Calculated properties

1. Li₂CdSnS₄ in Pmn2₁: mBJ electron effective mass 0.42 m0
2. β-CuCl, +1.6% uniaxial strain parallel to [1-100]: r2SCAN+D3(BJ) electron effective mass 0.27 m0; vs lab value: unstrained CuCl (cubic (Td), F-43m): electron mass = 0.4 m_e (single crystal)
3. ScAs2S4I in P4/mmm: PET-MAD-S 1.6 (machine-learned potential) (remark: without LO-TO splitting) highest-frequency Γ mode without LO–TO splitting 277 1/cm
4. GeSi₃ in R3m, +2.4% uniaxial strain parallel to [0001]: DFT-PBEsol lattice parameter along the a axis 3.866 Å, c lattice constant 77.80 Å, D_calc 3.105 g cm⁻³, average nearest-neighbor distance 2.379 Å, shortest Si nearest-neighbour distance 2.371 Å, longest Si–neighbour distance in the first coordination sphere 2.439 Å
5. TiCoNi₂Al₂ in Amm2: MACE-MPA-0 (machine-learned potential) minimum optical phonon frequency ω_min at the Γ point (imaginary modes negative) 19.47 1/cm
6. InAlAsSb in P3m1, ε_biax = +0.75% in the (10-10) plane: DFT (LDA) (remark: without LO-TO splitting) highest-frequency Γ mode without LO–TO splitting 340 1/cm
7. tetragonal NaNbO₃ in P4/mbm: SevenNet-0 (machine-learned potential) cell volume per atom 12 Å3/atom; vs lab value: NaNbO3 (Pbcm): volume = 11.88 Å³/atom (diffraction)
8. NbMoSe2S2 in P3m1, P3m1 order with 10% unlike pairs: r2SCAN+D3(BJ)-ATM+SOC (remark: doubtful: it includes the strain energy of another functional's geometry) E_rel (reference: P3m1 ordering, 40% unlike pairs) 1.586 meV per atom
9. orthorhombic-I ZrO2 in Pbca: DFT (LDA) energy relative to the fluorite phase -21.88 meV per atom
10. ZrPtS₄, 2D slab, uniaxially strained in-plane by +2%, normal to a shortest lattice vector: DFT-PBEsol minimum optical phonon frequency ω_min at the Γ point (imaginary modes negative) -132.3 1/cm
11. ZrHfSiN in R3m: optB88-vdW DOS within ~0.2 eV of E_F 0.443 states/eV per atom, average v_F 5.827 10⁵ m/s
12. CuGaS₂ in P3m1, ε_biax = -2% in the (10-10) plane: DFT (LDA) average v_F 2.328 10⁵ m/s
13. Pd: revPBE bulk modulus B 154 GPa; vs lab value: bulk modulus = 180 GPa (fcc)
14. α-GaPO4 in P3121, +0.75% biaxial strain in the (0001) plane: DFT-PBE perpendicular strain ε_⊥ along the (0001) normal -0.377 %
15. NbWSi4 in Amm2, +2.25% biaxial strain in the (010) plane, other dimensions held: DFT-PBEsol calculated band gap 0.0 eV
16. CrMo3O12 in Pm, +1% uniaxial strain along [010]: r2SCAN+rVV10 cell volume per atom 12 Å3/atom
17. kyanite (Al2SiO5) in P-1, at 4.5 GPa: mBJ hole conductivity effective mass (directional harmonic mean) 2.646 m0
18. α-PbO2-type GeO₂: DFT-PBE minimum optical phonon frequency ω_min at the Γ point (imaginary modes negative) 176.9 1/cm, orientationally averaged electronic relative permittivity ε_r,∞ 4.720, long-wavelength index of refraction (isotropic average) 2.173; vs lab value: GeO2 (P42/mnm): electronic permittivity = 4.1 (in the basal plane); GeO2 (quartz, P3121): refractive index = 1.735
19. Al₃InN₄ in Cm, uniaxial ε_[010] = +1.5%, ε_⊥ = 0: DFT-PBEsol calculated E_g (direct) 2.216 eV
20. tetragonal PbTiO3 in P4mm, -1% biaxial strain in the (110) plane: DFT-PBEsol (remark: doubtful) c lattice constant 4.216 Å, shortest Ti nearest-neighbour distance 1.770 Å; vs lab value: unstrained PbTiO3 (tetragonal perovskite, P4mm): a = 3.899, c = 4.153 Å (298 K)
21. Ge₃Si₅C₄ in Pm, ε_biax = +1.6% in the (100) plane: rSCAN DOS within ~0.4 eV of E_F 0.152 states/eV per atom
22. MoSe₂, 2D slab, using the MoS₂ cell parameters: DFT-HSE06 ionization potential (IP) 5.6 eV
23. CaPb₃I₈, 2D slab, +0.75% equibiaxial in-plane strain: DFT-PBE elastic strain energy 0.420 meV per atom, mean in-plane stress (σ_xx + σ_yy)/2 (negative in compression) 0.140 N/m
24. TiMoCN in R3m: DFT-PBE cell volume per atom 10 Å3/atom
25. NaSn₃ in Pm-3m: DFT-PBEsol cell volume per atom 26 Å3/atom
26. Ge4SSe2Te in Pm, +2.25% biaxial strain in the (001) plane: DFT-HSE06 calculated E_g (direct) 1.283 eV
27. Sc₂LuAlO₆ in R3: PW91 calculated E_g (direct) 4.445 eV
28. FeSi-type RuSi in P213, at 6 GPa: PBEsol0 (remark: doubtful: the step to a band edge, which was taken from another method's bands, may not hold here) calculated E_g (direct) 1.428 eV; vs lab value: RuSi (P213) at ambient pressure: band gap = 0.31 eV (activated resistivity)
29. GeSi₄C₅ in R3m: DFT-PBE cell volume per atom 11 Å3/atom
30. MgCl₂ in Cmcm: PET-MAD-S 1.6+D3(BJ) (machine-learned potential) cell volume per atom 25 Å3/atom; vs lab value: MgCl2 (P-3m1): volume = 22.68 Å³/atom (diffraction)
31. HgBr in I4/mmm, -1.6% uniaxial strain along [100]: rev-vdW-DF2 cell volume per atom 31 Å3/atom; vs lab value: unstrained HgBr (I4/mmm): volume = 30.00 Å³/atom (diffraction)
32. B1 TiC, P = 10 GPa: MEAM (force field) cell volume per atom 10 Å3/atom; vs lab value: TiC (Fm-3m) at ambient pressure: volume = 10.13 Å³/atom (diffraction)